Computed values

- rocksalt magnesium selenide, uniaxial strain ∥ [111]: -3%: PET-OMat-S (machine-learned potential) minimum optical phonon frequency ω$_{min}$ at the Γ point (imaginary modes negative) 184.1 cm⁻¹
- Li$_{5}$TaO$_{5}$ (C2/m): HSE06 hybrid DFT calculated energy gap 5.44 eV
- MgTaNi$_{2}$ (P4/mmm), at the lattice parameters of MgTaRh$_{2}$: r2SCAN meta-GGA average nearest-neighbor distance ⟨d$_{NN}$⟩ 2.652 Å, mean Ni-site bond distance (CN = 14) 2.916 Å
- La3YSb4 (Cmmm): HSE06 hybrid DFT average volume per atom 33.6 A^3/atom
- Ca2Al4Se3S5 (P1): r2SCAN meta-GGA static dielectric constant 11.1
- B19 WIr (Pmma), biaxial ε$_{∥}$ = -1.5%, (100) plane: HSE06 hybrid DFT calculated energy gap 0.00 eV
- SnPtS$_{3}$Se (Cm), under uniaxial strain of +3% in the [001] direction, other dimensions fixed: DD-PBE0 calculated minimum direct energy gap 1.631 eV
- K$_{2}$Sr$_{2}$AsP (P$\bar{4}$m2): r2SCAN meta-GGA E$_{form}$ -0.88 eV per atom
- wurtz-kesterite Ag$_{2}$ZnSiS$_{4}$, +3% (010) biaxial strain, out-of-plane dimension fixed: DFT (PBEsol) minimum optical phonon frequency ω$_{min}$ at the Γ point (imaginary modes negative) 31.59 cm⁻¹, ε$_{∞}$ (isotropic average) 6.712, n$_{avg}$ (long-wavelength limit, mean over directions) 2.591
- Zr$_{2}$NbTaN$_{4}$ (Pmm2): r2SCAN meta-GGA electron-phonon resistivity at 300 K 38.0 micro-ohm cm
- BaCoS$_{2}$O$_{8}$ (C2/m): r²SCAN+rVV10 average volume per atom 13.5 A^3/atom
- B2 NiMn (Pm$\bar{3}$m), uniaxial strain ∥ [110]: +1.6%: MEAM (force field) minimum optical phonon frequency ω$_{min}$ at the Γ point (imaginary modes negative) 292.4 cm⁻¹
- orthorhombic lanthanum scandate, biaxial ε$_{∥}$ = +1.6%, (001) plane: r2SCAN meta-GGA static dielectric constant 31.6; vs expt.: unstrained LaScO3 (Pnma): static permittivity = 30 (298 K)
- BeCuGaSe$_{3}$ (Cm): r2SCAN meta-GGA E$_{form}$ -0.67 eV per atom
- PbSn$_{3}$TeSe$_{3}$ (Amm2): MACE-MPA-0 (machine-learned potential) (remark: doubtful: the cells may differ in a second way, such as a distortion that only some of them made, so their differences needn't come from the stated change) highest phonon frequency at q = 0 for the cell used in the calculation 145.7 cm⁻¹, mixing energy relative to PbSn$_{3}$Te$_{4}$ and PbSn$_{3}$Se$_{4}$ in the Cmmm structure 9.657 meV per atom
- IrRh (P$\bar{6}$m2): PET-OMAD-S (machine-learned potential) elastic tensor component C$_{44}$ 122.1 GPa, Poisson's ratio (Voigt–Reuss–Hill average) 0.294, polycrystalline longitudinal elastic wave velocity v$_{l}$ 5.523 km s⁻¹, v$_{t}$ (polycrystal) 2.985 km s⁻¹, Debye temperature Θ$_{D}$ from the average sound velocity 413.9 K
- Ba$_{2}$CdBi$_{2}$ (Cmc2$_{1}$): r2SCAN meta-GGA v$_{t}$ (polycrystal) 1.539 km s⁻¹, Debye temperature Θ$_{D}$ from the average sound velocity 148.6 K
- K$_{2}$NaNbSe$_{4}$ (I$\bar{4}$2m): SevenNet-0 (machine-learned potential) E$_{form}$ -1.08 eV per atom
- hexagonal diamond silicon (P6$_{3}$/mmc): DFT-LDA average volume per atom 19.9 A^3/atom; vs expt.: Si (Fd-3m): volume = 20.02 Å³/atom (diffraction)
- BeHg3S2Se2 (Fmm2): SevenNet-0+D3(BJ) (machine-learned potential) (remark: without LO-TO splitting) maximum zone-center phonon frequency (no LO-TO splitting) 497 cm⁻¹
- Mo$_{2}$WRu$_{3}$Ni$_{6}$ (C2/m), biaxial ε$_{∥}$ = -1.2%, (001) plane: r2SCAN meta-GGA average DOS within approximately ±0.4 eV of the Fermi level 0.818 states/eV per atom, E(ε) − E(0) 6.466 meV per atom, average in-plane stress (tensile positive) -7.071 GPa
- Li$_{4}$OI$_{2}$ (I4/mmm): PBEsol+D3(BJ) calculated minimum direct energy gap 4.155 eV
- K$_{2}$MgCdAs$_{2}$ (P$\bar{4}$m2): DFT (PBEsol) compression modulus 29 GPa
- Be$_{2}$Sn$_{2}$P$_{3}$Sb (C2), at the lattice parameters of Be$_{2}$Sn$_{2}$P$_{3}$As: LAK calculated minimum direct energy gap 0.927 eV
- AgSc$_{3}$As$_{2}$Se$_{2}$ (P$\bar{4}$m2): DFT (PBEsol) calculated energy gap 1.01 eV
- Zn$_{2}$SeTe (R$\bar{3}$m), at the lattice parameters of Sn$_{2}$SeTe: r2SCAN meta-GGA (remark: doubtful: a control may not isolate what it is meant to, or may not be quite as described; without LO-TO splitting) maximum zone-center phonon frequency (no LO-TO splitting) 151 cm⁻¹
- PbSiAs$_{2}$ (I$\bar{4}$2d): DFT (PBEsol) average volume per atom 24.2 A^3/atom
- NbPt$_{2}$ (Immm), biaxial ε$_{∥}$ = +0.8%, (001) plane: PET-MAD-S 1.6 (machine-learned potential) minimum optical phonon frequency ω$_{min}$ at the Γ point (imaginary modes negative) 96.38 cm⁻¹
- Sn$_{3}$Si$_{2}$ (I4$_{1}$/amd): HISS elastic tensor component C$_{44}$ 49.58 GPa, Poisson's ratio (Voigt–Reuss–Hill average) 0.236, Vickers hardness predicted by an empirical model 6.302 GPa, polycrystalline longitudinal elastic wave velocity v$_{l}$ 4.965 km s⁻¹, v$_{t}$ (polycrystal) 2.919 km s⁻¹, Debye temperature Θ$_{D}$ from the average sound velocity 317.4 K
- Nb$_{2}$Ni (I4/mcm), biaxial ε$_{∥}$ = +1.6%, (100) plane: r2SCAN meta-GGA (remark: without LO-TO splitting) maximum zone-center phonon frequency (no LO-TO splitting) 294 cm⁻¹
- Pt3STe5 (R3): HSE06+D3(BJ) E$_{form}$ -0.48 eV per atom
- SrFe$_{2}$C$_{2}$ (I4/mmm): HSE06 hybrid DFT (remark: without LO-TO splitting) maximum zone-center phonon frequency (no LO-TO splitting) 613 cm⁻¹